First-principles data

We ran PBEsol on orthorhombic lanthanum tungsten nitride (LaWN₃) [Pmc2₁] and found that its volume is 12.7 Å³ per atom.
When tetragonal Al5 As4 Sb1 [I4̄] is calculated with PBEsol (remark: without LO-TO splitting), the top optical phonon is 347 cm⁻¹.
When BaO [P63/mmc] is calculated with GLLB-SC, the calculated smallest direct gap is 5.238 eV. Experimentally, BaO (NaCl type, Fm-3m) has a smallest direct gap of 3.98 eV (single crystal, 2 K, direct gap at X point).
We ran HISS+SOC on tetragonal Ag1 Ba1 Si3 [I4mm] and found that its volume is 20.7 Å³ per atom.
We ran PBEsol on tetragonal Cu5 Sb1 Zr1 [P4/mmm] and found that its energy of formation is 0.14 eV per atom.
When PtPd3 [R-3m] is calculated with PBEsol, the lowest optical phonon at the zone centre (negative if imaginary) is 60.47 cm⁻¹.
We ran r²SCAN on MgPb2Br5Cl [Cm] (remark: without LO-TO splitting) and found that its top optical phonon is 284 cm⁻¹.
When tetragonal Al3 Ru4 W1 [I4/mmm] (-2.25% uniaxial strain along [100], other dimensions held) is calculated with r²SCAN, the lowest optical phonon at the zone centre (negative if imaginary) is 144.3 cm⁻¹.
We ran r²SCAN on orthorhombic Hf2 Pd1 W1 [Cmmm] and found that its density of states within about 0.4 eV of the Fermi level is 0.659 states/eV per atom and its highest zone-centre vibration of the computed cell is 169.0 cm⁻¹.
We ran r²SCAN on tetragonal Cu2 Ge1 Mg1 Se4 [I4̄2m] (+3% uniaxial strain along [001], other dimensions held) and found that its mean distance to the nearest neighbour is 2.450 Å, its shortest distance from Cu to its first shell of neighbours is 2.434 Å and its longest distance from Cu to its first shell of neighbours is 2.434 Å.
We ran PET-OMAD-S (machine-learned potential) on tetragonal As1 Cu1 N2 [I4̄2d] (remark: without LO-TO splitting) and found that its top optical phonon is 694 cm⁻¹.
When NbVO5 [P4/nmm] is calculated with PBEsol (remark: without LO-TO splitting), the top optical phonon is 975 cm⁻¹.
We ran LDA on cubic Ga1 Ni1 Sn1 [F4̄3m] and found that its volume is 16.5 Å³ per atom.
When Cu2ZnSiSe2Te2 [Fmm2] (-1% uniaxial strain along [001]) is calculated with PET-OMAD-S (machine-learned potential) (remark: without LO-TO splitting), the top optical phonon is 363 cm⁻¹.
When tetragonal La2 Sb1 [P4/nmm] is calculated with r²SCAN, the energy of formation is -1.04 eV per atom. As measured, La2 Sb1 (I4/mmm) has a formation enthalpy of -293.8 kJ/mol (300 K, direct-reaction isoperibol calorimetry).
We ran HSE06 on monoclinic Cd2 Cs2 O1 Se2 [C2/m] and found that its energy of formation is -1.10 eV per atom.
When orthorhombic C1 Ti1 Zr1 [Pmmn] is calculated with LDA (remark: doubtful: it includes the strain energy of another functional's geometry), the energy of formation is -0.64 eV per atom.
We ran PBEsol on tetragonal Cd1 Li2 O4 Pb1 [I4̄2m] and found that its mean electron mass is 0.19 electron masses.
We ran PBEsol on rhombohedral As1 Be1 Cs2 P1 Rb2 [R3m] and found that its hole mass (harmonic mean over directions) is 1.272 m_e, its shear modulus (Hill average) is 6.16 GPa, its Young's modulus (Hill average) is 16.31 GPa, its highest zone-centre vibration of the computed cell is 814.1 cm⁻¹, its energy of mixing from Cs2Rb2BeP2 and Cs2Rb2BeAs2 in the R-3m structure is 0.402 meV/atom and its Poisson's ratio (Hill average) is 0.323.
When rhombohedral Co1 Nb2 Ni3 [R3̄m] (at 2.5 GPa) is calculated with PBEsol, the change in volume is -1.003 %.
We ran HISS on orthorhombic Mn1 P1 Se1 [Pmn2₁] and found that its mean electron mass is 0.26 electron masses.
When hexagonal Ge1 Sn1 [P6̄m2] is calculated with r²SCAN, the lattice constant a is 4.324 Å, the lattice constant c is 14.22 Å, the density is 5.519 g/cm³ and the mean distance to the nearest neighbour is 2.608 Å.
When orthorhombic Nb1 Pt1 Rh1 Ru1 [Pmmm] is calculated with r2SCAN-L, the density of states within about 0.2 eV of the Fermi level is 0.572 states/eV per atom and the mean Fermi velocity is 5.015 10⁵ m/s.
When orthorhombic B4 Ta1 Zr1 [Immm] is calculated with r²SCAN, the electron-phonon coupling constant λ is 0.407 and the electrons' mean free path at 300 K is 13.45 nm.